r2SCAN+rVV10 run on NaLiNb2O6 (space group R3), W substituting for Nb (site 1 of 2), 1 in 8 finished: computed widest DOS gap near the Fermi level EF = 2.697 eV, computed HOMO-LUMO gap = 0.000 eV
DFT (LDA) run on H2FeSO5 (space group C2/c) finished: computed widest DOS gap near the Fermi level EF = 0.985 eV, computed HOMO-LUMO gap = 0.000 eV
PBE0 run on In3AlGa2P6 (space group P31m) finished: computed widest DOS gap near the Fermi level EF = 2.659 eV, computed HOMO-LUMO gap = 2.659 eV
r2SCAN+rVV10 run on WMo3S8 (space group Cm), Cr substituting for Mo (site 2 of 2), 1 in 6 finished: computed widest DOS gap near the Fermi level EF = 0.725 eV, computed HOMO-LUMO gap = 0.725 eV
SCAN run on InGaPAs (space group Pmm2) finished: computed widest DOS gap near the Fermi level EF = 0.375 eV, computed HOMO-LUMO gap = 0.375 eV
DFT-PBEsol run on Cs2HF (space group R-3m) finished: computed widest DOS gap near the Fermi level EF = 3.147 eV, computed HOMO-LUMO gap = 3.147 eV
B3LYP run on CdZnIn4O8 (space group F-43m) finished: computed widest DOS gap near the Fermi level EF = 3.019 eV, computed HOMO-LUMO gap = 3.019 eV
HSE03 run on LaTaO4 (space group C2/c) finished: computed widest DOS gap near the Fermi level EF = 5.284 eV, computed HOMO-LUMO gap = 5.284 eV
HSE03 run on Mg3ZnO4 (space group P4/mmm), point defect P_O (site 3 of 3), under +1.6% of biaxial strain in the (001) plane, 1 in 16 finished: computed widest DOS gap near the Fermi level EF = 1.643 eV, computed HOMO-LUMO gap = 0.227 eV, total magnetization of the cell = 0.998 Bohr magnetons, largest single-site spin moment (m_max) = 0.237 Bohr magnetons
PBE+D3(BJ) run on Ga4TeSeS2 (space group P3m1) finished: computed widest DOS gap near the Fermi level EF = 0.409 eV, computed HOMO-LUMO gap = 0.409 eV
PBE0@PBE run on Ga3AlO6 (space group R3), point defect v_O (q = 0) (site 1 of 2), 40-atom cell finished: computed widest DOS gap near the Fermi level EF = 4.209 eV, computed HOMO-LUMO gap = 4.209 eV; vs experimental value: Al0.5Ga1.5O3 (alloy, monoclinic beta, C2/m): band gap = 5.15 eV (film, XPS energy loss onset)
DFT-r2SCAN run on Ge2STe (space group Cm) finished: computed widest DOS gap near the Fermi level EF = 0.641 eV, computed HOMO-LUMO gap = 0.641 eV
DFT-HSE06 run on GeHf3O8 (space group C2) finished: computed widest DOS gap near the Fermi level EF = 6.024 eV, computed HOMO-LUMO gap = 6.024 eV
DFT-PBEsol run on Na2GeO3 (space group Cm), point defect Al_Ge, 1 in 6 finished: computed widest DOS gap near the Fermi level EF = 2.935 eV, computed HOMO-LUMO gap = 0.066 eV
DFT-r2SCAN run on Al2PAs (space group P3m1), point defect Se_P (site 3 of 3), 1 in 12 finished: computed widest DOS gap near the Fermi level EF = 1.345 eV, computed HOMO-LUMO gap = 0.000 eV
DFT-PBE run on SiGe (space group Cm) finished: computed widest DOS gap near the Fermi level EF = 0.536 eV, computed HOMO-LUMO gap = 0.536 eV; vs experimental value: Si0.5Ge0.5 (alloy, amorphous): optical gap = 1.45 eV (film, hydrogenated a-Si,Ge:H, about 50 at.% Ge, glow discharge, Tauc plot)